Computed values

PET-OMat-S (machine-learned potential) run on CaMgH4 (P21/m), ε_biax = -2.25% in the (010) plane, all other strains zero (remark: without LO-TO splitting) finished: highest zone-center phonon frequency = 1408 cm-1
r²SCAN run on GaBN2 (P-4m2) (remark: without LO-TO splitting) finished: highest zone-center phonon frequency = 944 cm-1
SevenNet-l3i5 (machine-learned potential) run on Ho3ScN4 (Pm-3m) (remark: not the ground state; without LO-TO splitting) finished: highest zone-center phonon frequency = 455 cm-1
r²SCAN run on MgHgS2 (R3m), ε_biax = +3% in the (0001) plane, all other strains zero (remark: without LO-TO splitting) finished: highest zone-center phonon frequency = 309 cm-1
PBEsol run on TiTa (Cmmm) (remark: without LO-TO splitting) finished: highest zone-center phonon frequency = 175 cm-1
PBE run on TeSe5 (C2), at 3 GPa (remark: without LO-TO splitting) finished: highest zone-center phonon frequency = 204 cm-1
MACE-MPA-0 (machine-learned potential) run on Ti3CrW2N6 (P-6) (remark: without LO-TO splitting) finished: highest zone-center phonon frequency = 541 cm-1
PBEsol run on LiInS2 (P3m1) (remark: without LO-TO splitting) finished: highest zone-center phonon frequency = 421 cm-1; vs experiment: LiInS2 (Pna21): highest zone-centre phonon 400.4 cm⁻¹ (single crystal, polarized infrared reflectivity fit)
MACE-MPA-0 (machine-learned potential) run on IrCo3Si4 (R3) (remark: without LO-TO splitting) finished: highest zone-center phonon frequency = 414 cm-1
PBEsol run on SiGe (P63mc), -4.5% isotropic strain within the (0001) plane (remark: doubtful: differences from other cells or methods may come from unequal k-meshes, smearings or other settings; without LO-TO splitting) finished: highest zone-center phonon frequency = 522 cm-1; vs experiment: Si0.5Ge0.5 (diamond-type random alloy, Fd-3m): highest zone-centre phonon 490 cm⁻¹ (film, 300 K, Raman scattering)
r²SCAN run on β-Si3N4, -0.8% isotropic strain within the (0001) plane (remark: without LO-TO splitting) finished: highest zone-center phonon frequency = 1083 cm-1; vs experiment: unstrained Si3N4 (beta, P63/m): highest zone-centre phonon 1045 cm⁻¹ (ceramic, 300 K, micro-Raman)
PBEsol run on In2Ga3As5 (R3m) (remark: without LO-TO splitting) finished: highest zone-center phonon frequency = 261 cm-1; vs experiment: In0.4Ga0.6As (alloy, F-43m): highest zone-centre phonon 260 cm⁻¹ (far-infrared reflectivity)
SevenNet-l3i5 (machine-learned potential) run on B2 RuAl (Pm-3m), -2.4% uniaxial strain parallel to [001] (remark: without LO-TO splitting) finished: highest zone-center phonon frequency = 245 cm-1
PET-OMat-S (machine-learned potential) run on TaNb3As2N2 (Pmm2) (remark: without LO-TO splitting) finished: highest zone-center phonon frequency = 511 cm-1
PBEsol run on KYF4 (R-3m) (remark: without LO-TO splitting) finished: highest zone-center phonon frequency = 450 cm-1
RPBE run on InGaSe2 (P4/mmm) (remark: without LO-TO splitting) finished: highest zone-center phonon frequency = 135 cm-1
PBE run on ferroelectric LiTaO3 (R3c), +0.75% uniaxial strain parallel to [11-20] (remark: without LO-TO splitting) finished: highest zone-center phonon frequency = 882 cm-1
MACE-MPA-0 (machine-learned potential) run on heazlewoodite (Ni3S2), -3% isotropic strain within the (0001) plane (remark: without LO-TO splitting) finished: highest zone-center phonon frequency = 327 cm-1; vs experiment: unstrained Ni3S2 (R32): highest zone-centre phonon 351 cm⁻¹ (Raman)
PET-OMat-S+D3(BJ) (machine-learned potential) run on YSc2N3 (P-3m1) (remark: without LO-TO splitting) finished: highest zone-center phonon frequency = 623 cm-1
MACE-MPA-0 (machine-learned potential) run on InGaSb2 (P3m1) (remark: without LO-TO splitting) finished: highest zone-center phonon frequency = 194 cm-1
PET-MAD-S 1.6 (machine-learned potential) run on γ-MoC (P-6m2) (remark: without LO-TO splitting) finished: highest zone-center phonon frequency = 538 cm-1
PBEsol run on GeBi2Se2Te2, 2D slab (remark: without LO-TO splitting) finished: highest zone-center phonon frequency = 183 cm-1
MACE-MPA-0+D3(BJ) (machine-learned potential) run on ZnO (remark: without LO-TO splitting) finished: highest zone-center phonon frequency = 521 cm-1; vs experiment: highest zone-centre phonon 551.7 cm⁻¹ (single crystal, 10 K, inelastic neutron scattering)
PET-OMat-S (machine-learned potential) run on Mo3Cr3Ga2 (R32) (remark: without LO-TO splitting) finished: highest zone-center phonon frequency = 264 cm-1
PET-OMat-S+D3(BJ) (machine-learned potential) run on InGa3S4 (P3m1) (remark: without LO-TO splitting) finished: highest zone-center phonon frequency = 343 cm-1
SevenNet-l3i5 (machine-learned potential) run on Ca2BiNbO6 (I4/m) (remark: without LO-TO splitting) finished: highest zone-center phonon frequency = 747 cm-1
PBEsol run on PtSe (P42/mmc), in the unit cell of PtS (remark: without LO-TO splitting) finished: highest zone-center phonon frequency = 369 cm-1
PBE run on LiBiGe2O6 (P4/mmm), at 12 GPa (remark: without LO-TO splitting) finished: highest zone-center phonon frequency = 920 cm-1
PET-OMat-S (machine-learned potential) run on InSbNAs (P3m1) (remark: without LO-TO splitting) finished: highest zone-center phonon frequency = 415 cm-1
PBE run on TaSiGe2 (P-4m2) (remark: without LO-TO splitting) finished: highest zone-center phonon frequency = 309 cm-1
EAM (force field) run on PtCu5 (P2/m) (remark: without LO-TO splitting) finished: highest zone-center phonon frequency = 278 cm-1
PET-MAD-S 1.6 (machine-learned potential) run on SnS2, 2D slab, under an in-plane biaxial strain of +1.5% (remark: without LO-TO splitting) finished: highest zone-center phonon frequency = 358 cm-1